* ScAlIn2O6 (space group R3): PBEsol a 5.275 angstrom, unit cell dimension c 13.99 angstrom, density ρ 5.876 g/cm^3, ⟨dNN⟩ 1.985 angstrom, shortest Sc nearest-neighbour distance 2.043 angstrom, first-shell Sc bond distance (max.) 2.196 angstrom
* B1 Fe2 W4 (space group Fd-3m): PBE a 11.44 angstrom
* epsilon-InSe: PBE+D3(BJ) a 4.037 angstrom, unit cell dimension c 16.62 angstrom, density ρ 5.487 g/cm^3, ⟨dNN⟩ 2.662 angstrom [expt.: a = 4.005, c = 16.64 Å (X-ray diffraction); InSe (phase not stated): density = 5.55 g/cm³]
* B2 Fe1 Ir2 Mo1 (space group Pmn2₁), under biaxial strain of +1% in the (010) plane: PBEsol a 3.369 angstrom, cell parameter along the b axis 6.008 angstrom, unit cell dimension c 6.725 angstrom, density ρ 13.61 g/cm^3, ⟨dNN⟩ 2.249 angstrom, shortest Ir nearest-neighbour distance 2.141 angstrom
* ordered Mg₀.₇₅Zn₀.₂₅O (space group R-3m), +0.5% uniaxial deformation along [0001]: PBE a 3.022 angstrom, unit cell dimension c 29.73 angstrom, density ρ 4.286 g/cm^3, ⟨dNN⟩ 2.131 angstrom, shortest O nearest-neighbour distance 2.119 angstrom, first-shell O bond distance (max.) 2.168 angstrom
* Cu2InAlO4 (space group R-3m), +1% uniaxial strain along [0001]: PBEsol a 3.050 angstrom, unit cell dimension c 34.91 angstrom, density ρ 5.899 g/cm^3, ⟨dNN⟩ 1.901 angstrom, shortest Cu nearest-neighbour distance 1.846 angstrom, first-shell Cu bond distance (max.) 1.855 angstrom
* ordered Sn₀.₂₅Ge₀.₇₅Se (space group Cm): PBEsol a 11.38 angstrom, cell parameter along the b axis 7.985 angstrom, unit cell dimension c 4.048 angstrom, density ρ 5.891 g/cm^3, ⟨dNN⟩ 2.696 angstrom
* C1 Ge4 Si5 (space group I-4m2), under biaxial strain of -1% in the (001) plane: PBE a 3.738 angstrom, unit cell dimension c 27.10 angstrom, density ρ 3.884 g/cm^3, ⟨dNN⟩ 2.287 angstrom, shortest Ge nearest-neighbour distance 2.361 angstrom, first-shell Ge bond distance (max.) 2.369 angstrom
* La4InSnSi4 (space group P4/m): PBE a 7.572 angstrom, unit cell dimension c 4.453 angstrom, density ρ 5.862 g/cm^3, ⟨dNN⟩ 2.825 angstrom, shortest Sn nearest-neighbour distance 3.076 angstrom, first-shell Sn bond distance (max.) 3.076 angstrom
* Cu2InGaSe4 (space group I-4): PBEsol a 5.675 angstrom, unit cell dimension c 11.38 angstrom, density ρ 5.689 g/cm^3, ⟨dNN⟩ 2.426 angstrom, shortest In nearest-neighbour distance 2.604 angstrom, first-shell In bond distance (max.) 2.604 angstrom
* Cr2 Mn1 O4 (space group I4₁md): PBEsol a 5.945 angstrom, unit cell dimension c 8.188 angstrom, density ρ 5.117 g/cm^3, ⟨dNN⟩ 1.981 angstrom, shortest Cr nearest-neighbour distance 1.980 angstrom, first-shell Cr bond distance (max.) 1.995 angstrom [expt.: Cr2 Mn1 O4 (spinel, Fd-3m): density = 4.952 g/cm³ (X-ray)]
* Mo1 S6 W2, two-dimensional crystal, uniaxial Δa/a0 = +2.4%, with a the shortest lattice vector: PBEsol a 3.220 angstrom, cell parameter along the b axis 16.25 angstrom, ⟨dNN⟩ 2.390 angstrom, thickness d from the bottommost to the topmost atom 3.112 angstrom, shortest W nearest-neighbour distance 2.384 angstrom, first-shell W bond distance (max.) 2.412 angstrom
* La1 Nb1 Se4 (space group P-4m2): PBEsol a 4.599 angstrom, unit cell dimension c 7.080 angstrom, density ρ 6.072 g/cm^3, ⟨dNN⟩ 2.750 angstrom, shortest Se nearest-neighbour distance 2.608 angstrom, first-shell Se bond distance (max.) 3.300 angstrom
* Al1 Cu1 Ti2 (space group Cmmm), external pressure of 2 GPa: r²SCAN a 5.370 angstrom, cell parameter along the b axis 7.688 angstrom, unit cell dimension c 2.877 angstrom, density ρ 5.207 g/cm^3, ⟨dNN⟩ 2.685 angstrom, shortest Cu nearest-neighbour distance 2.685 angstrom
* Se (space group P3₁21), -1% uniaxial deformation along [11-20]: PBE+D3(BJ) a 4.057 angstrom, unit cell dimension c 5.146 angstrom, density ρ 5.397 g/cm^3, ⟨dNN⟩ 2.446 angstrom, shortest Se nearest-neighbour distance 2.445 angstrom, first-shell Se bond distance (max.) 2.448 angstrom [expt.: unstrained Se (hexagonal-rhombohedral (grey, metallic), P3121): density = 4.82 g/cm³; unstrained Se (γ, P3121): a = 4.36, c = 4.96 Å]
* KSc2AgO4 (space group C2/m): PBEsol a 12.47 angstrom, cell parameter along the b axis 3.196 angstrom, unit cell dimension c 5.538 angstrom, density ρ 4.753 g/cm^3, ⟨dNN⟩ 2.137 angstrom, β (conventional cell) 107.7 degrees
* Si2N2O (space group Cmc21), +2% uniaxial strain along [100]: LDA a 9.065 angstrom, cell parameter along the b axis 5.459 angstrom, unit cell dimension c 4.831 angstrom, density ρ 2.783 g/cm^3, ⟨dNN⟩ 1.669 angstrom, shortest Si nearest-neighbour distance 1.635 angstrom [expt.: Si2N2O (Cmc21): a = 8.891, b = 5.478, c = 4.83 Å (diffraction, on the paper's own axes); unstrained Si2N2O (orthorhombic, Cmc21): density = 2.81 g/cm³ (theoretical density)]
* rutile NbO₂, external pressure of 6 GPa: r²SCAN a 4.911 angstrom, unit cell dimension c 2.863 angstrom, density ρ 6.006 g/cm^3, ⟨dNN⟩ 1.987 angstrom, shortest Nb nearest-neighbour distance 1.987 angstrom, first-shell Nb bond distance (max.) 2.064 angstrom [expt.: NbO2 (rutile type, P42/mnm) at ambient pressure: density = 5.9 g/cm³; NbO2 (rutile, P42/mnm) at ambient pressure: a = 4.846, c = 3.031 Å (high-temperature form)]
* Co1 F6 Mg1 Na2 (space group P4/mmm): PBE+U a 3.967 angstrom, unit cell dimension c 8.088 angstrom
* Al4 As4 In1 Sb1 (space group Imm2), -2.4% uniaxial deformation along [100]: LDA a 4.017 angstrom, cell parameter along the b axis 4.118 angstrom, unit cell dimension c 29.42 angstrom, density ρ 4.396 g/cm^3, ⟨dNN⟩ 2.480 angstrom, shortest Al nearest-neighbour distance 2.442 angstrom
* Sc5In2N7 (space group Immm): PBEsol a 3.212 angstrom, cell parameter along the b axis 4.531 angstrom, unit cell dimension c 22.32 angstrom, density ρ 5.648 g/cm^3, ⟨dNN⟩ 2.230 angstrom, shortest Sc nearest-neighbour distance 2.194 angstrom
* O2 Te1 (space group P4₃2₁2), under biaxial strain of +1.6% in the (001) plane: PBE a 5.056 angstrom, unit cell dimension c 7.595 angstrom, density ρ 5.461 g/cm^3, ⟨dNN⟩ 1.909 angstrom, shortest O nearest-neighbour distance 1.909 angstrom, first-shell O bond distance (max.) 1.909 angstrom [expt.: unstrained O2 Te1 (paratellurite, tetragonal, P41212): a = 4.81, c = 7.613 Å; unstrained O2 Te1 (tetragonal 422, P41212): density = 5990 kg/m³]
* Pd5IrGeSi2 (space group Amm2), -3% biaxial strain in the (010) plane: r²SCAN a 3.605 angstrom, cell parameter along the b axis 11.36 angstrom, unit cell dimension c 6.339 angstrom, density ρ 10.91 g/cm^3, ⟨dNN⟩ 2.436 angstrom, shortest Si nearest-neighbour distance 2.339 angstrom
* Bi2InGaO6 (space group P-6m2), at 1.5 GPa: PBEsol a 3.662 angstrom, unit cell dimension c 12.23 angstrom, density ρ 8.162 g/cm^3, ⟨dNN⟩ 2.085 angstrom, shortest O nearest-neighbour distance 1.851 angstrom, first-shell O bond distance (max.) 2.379 angstrom
* C3 Ge5 (space group Amm2): PBE a 3.359 angstrom, cell parameter along the b axis 7.039 angstrom, unit cell dimension c 10.36 angstrom, density ρ 5.413 g/cm^3, ⟨dNN⟩ 1.991 angstrom, shortest Ge nearest-neighbour distance 2.011 angstrom
* ordered Fe₂Sb₀.₅As₀.₅ (space group P4mm), under biaxial strain of -2.4% in the (110) plane: PBEsol a 3.745 angstrom, unit cell dimension c 5.718 angstrom, density ρ 8.713 g/cm^3, ⟨dNN⟩ 2.420 angstrom, shortest Fe nearest-neighbour distance 2.391 angstrom, first-shell Fe bond distance (max.) 2.719 angstrom
* Ba1 C1 O1 Sn1 (space group P3m1), external pressure of 2 GPa: PBEsol a 3.741 angstrom, unit cell dimension c 6.507 angstrom, density ρ 5.980 g/cm^3, ⟨dNN⟩ 2.211 angstrom, shortest Ba nearest-neighbour distance 2.396 angstrom, first-shell Ba bond distance (max.) 2.396 angstrom
* Hf8C5 (space group R-3m): r²SCAN a 6.543 angstrom, unit cell dimension c 15.95 angstrom, density ρ 12.53 g/cm^3, ⟨dNN⟩ 2.267 angstrom, shortest C nearest-neighbour distance 2.258 angstrom, first-shell C bond distance (max.) 2.313 angstrom
* Co3 Mn1 Na3 O8 (space group R-3m): PBE+U a 5.756 angstrom, unit cell dimension c 16.25 angstrom
* Bi1 Na1 S2 (space group P4/mmm): PBE a 4.096 angstrom, unit cell dimension c 5.562 angstrom, density ρ 5.269 g/cm^3, ⟨dNN⟩ 2.781 angstrom
* Cr5 N6 Ta1 (space group P-6m2): PBE a 2.746 angstrom, unit cell dimension c 15.85 angstrom, density ρ 8.423 g/cm^3, ⟨dNN⟩ 2.050 angstrom, shortest Cr nearest-neighbour distance 2.036 angstrom, first-shell Cr bond distance (max.) 2.046 angstrom
* hcp Ru, external pressure of 4 GPa: PBEsol a 2.682 angstrom, unit cell dimension c 4.228 angstrom, density ρ 12.75 g/cm^3, ⟨dNN⟩ 2.620 angstrom, shortest Ru nearest-neighbour distance 2.620 angstrom, first-shell Ru bond distance (max.) 2.682 angstrom [expt.: Ru (P63/mmc) at ambient pressure: a = 2.704, c = 4.281 Å (293 K); Ru (hcp, P63/mmc) at ambient pressure: density = 12.41 g/cm³ (298 K, uncertain)]